Simulation summary

r2SCAN meta-GGA run on Cd2Th(10-11) surface [P6/mmm], 10.6 Å film finished: work function = 3.68 eV
r2SCAN+rVV10 run on Mo2AsS2(010) surface [P2_1/m], 9.5 Å film finished: work function = 4.63 eV
DFT-LDA run on Ir8BaP4(110) surface [I4/m], 7.3 Å film finished: work function = 5.37 eV
PBEsol+SOC run on Sr2Ru3O8 [C2/m], (110) surface, 5.4 Å film finished: work function = 3.57 eV
vdW-DF-cx run on PdSe2 [Pa-3], (010) surface, 9.0 Å film finished: work function = 4.83 eV; vs experimental value: PdSe2 (puckered pentagonal layered, Pbca): work function = 4.88 eV (film, 20 layers, Kelvin probe force microscopy)
DFT (PBEsol) run on Co3Al4 [R-3m], (10-11) surface, 3.4 Å film finished: work function = 4.11 eV
HSE06 hybrid DFT run on MnP-type palladium monogermanide(110) surface, 6.1 Å film finished: work function = 4.59 eV
r2SCAN meta-GGA run on In3Ag7(100) surface [C2/m], 14.6 Å film finished: work function = 4.21 eV
HSE03 run on Al5Ni4Rh(101) surface [P4/mmm], 8.5 Å film finished: work function = 4.23 eV
r2SCAN meta-GGA run on MgIrGe [P-62m], (10-10) surface, 22.8 Å film finished: work function = 4.17 eV
HSE06 hybrid DFT run on Ni2Nb(001) surface [I4/mmm], 3.9 Å film finished: work function = 5.02 eV
r2SCAN+SOC run on Pd2LaGeSb(110) surface [P4/nmm], 8.9 Å film finished: work function = 4.11 eV
vdW-DF2 run on BiIn2Sr(100) surface [Pmmn], 4.9 Å film finished: work function = 4.15 eV
DFT-LDA run on InZr3, (0001)-cut slab, about 10 Å thick, with Pb for the outermost In finished: work function = 4.36 eV
DFT (PBEsol) run on InTi4SiC2(11-20) surface [P-6m2], 7.7 Å film finished: work function = 3.42 eV
r2SCAN meta-GGA run on AlNaSi(100) surface [P4/nmm], 6.2 Å film finished: work function = 3.88 eV